Simulation summary

tetragonal Hg2Ba4CoCuO8 (No. 139) by PET-OMat-S (machine-learned potential) → compression modulus 62 GPa
tetragonal TaNiAl2 (No. 119) by DFT-LDA → compression modulus 171 GPa
zinc-blende cadmium(II) selenide by PBE+D3(BJ) → compression modulus 49 GPa; vs measured: CdSe (wurtzite, P63mc): bulk modulus 53 GPa
tetragonal Cs2NO8I (No. 119) by MACE-MPA-0 (machine-learned potential) → compression modulus 11 GPa
monoclinic ordered In0.2Al0.5Ga0.3N (No. 6) by MACE-MPA-0+D3(BJ) (machine-learned potential) → compression modulus 231 GPa
Sn3Ge2Si (P3m1) by DFT (PBEsol) → compression modulus 53 GPa
monoclinic ordered Al0.5In0.25Ga0.25P (No. 6) by r2SCAN meta-GGA → compression modulus 83 GPa
Si3As4 (P-43m) by r2SCAN meta-GGA → compression modulus 66 GPa